Calculated properties

- rhombohedral Hf2 Pt1 V3 (space group R-3m, No. 166), neutral platinum-on-vanadium antisite defect (Pt(V)), supercell of 24 atoms: r2SCAN+rVV10+SOC density of states within about 0.4 eV of the Fermi level 0.838 states/eV per atom
- InGa2AlP4 (space group Pmm2), neutral Ga-on-Al antisite, 32-atom cell, from the pure elements: DFT-PBEsol formation energy 0.36 eV
- (0001) rhombohedral Ni2 Se3 surface (space group R-3c, No. 167), t_film = 10.4 Å: DFT (LDA) (remark: doubtful: it includes the strain energy of another functional's geometry) surface energy 0.39 J/m2
- trigonal Nb2 Se3 (space group P3m1, No. 156), two-dimensional (2D) nanosheet, thickness of 3 layers: HSE06+D3(BJ) theoretical band gap 0.00 eV [lab value: bulk Nb2 Se3 (P21/m): band gap = 0 eV (a metal, no gap)]
- tetragonal ordered W1.5Mo1.5Pt (space group P4mm, No. 99), substitutional titanium on the tungsten site (Ti(W)) (next to 2 Mo, 4 Pt and 6 W), substitution level 1/12: DFT-HSE06 density of states within about 0.4 eV of the Fermi level 0.658 states/eV per atom
- rhombohedral As2 C1 V2 (space group R-3m, No. 166), two-dimensional (2D) nanosheet, 1-layer slab: vdW-DF-cx work function 5.16 eV
- HfZrAg (space group P4/mmm): PET-MAD-S 1.6 (machine-learned potential) bulk modulus 100 GPa
- Ga3 Rh1 Sn2 Y3, (10-10)-cut slab, about 12 Å thick, orientation given in the ordered crystal's axes, with germanium in place of the outermost tin: DFT-HSE06 theoretical band gap 0.00 eV
- In2AsSb (space group P4/nmm): DFT-HSE06 density of states within about 0.4 eV of the Fermi level 0.319 states/eV per atom
- (1 0 0) monoclinic Ba1 O3 Pt1 Sr1 surface (space group C2/m, No. 12), t_film = 19.4 Å: SCAN+rVV10 (remark: doubtful: it includes the strain energy of another functional's geometry) surface energy 0.78 J/m2
- (0 0 1) orthorhombic As1 Co1 V1 surface (space group Pnma, No. 62), t_film = 13.7 Å: DFT-PBEsol (remark: doubtful) density of states within about 0.2 eV of the Fermi level 0.869 states/eV per atom, spin polarisation near the Fermi level -12.17 %, largest spin moment on one atom 1.172 μB
- trigonal ordered InP0.25As0.25Sb0.5 (space group P3m1, No. 156), substitutional selenium on the arsenic site (Se(As)), substitution level 1/4: DFT-HSE06 theoretical gap between filled and empty levels 0.000 eV
- WCo2Ni (space group I4/mmm): DFT-r2SCAN theoretical band gap 0.00 eV
- (11-20) rhombohedral ordered In0.25Al0.75N surface (space group R3m, No. 160), t_film = 6.4 Å: DFT-PBEsol electron affinity 4.01 eV
- PtAu3 (space group Pmmm): PET-OMat-S (machine-learned potential) volume 17.3 Å³/atom
- CuAgIn12Bi2 (space group I4/mmm): DFT-HSE06 (remark: doubtful: the cell and its end members may not have kept one structure) energy of mixing from AgIn6Bi and CuIn6Bi in the P4/mmm structure -1.402 meV/atom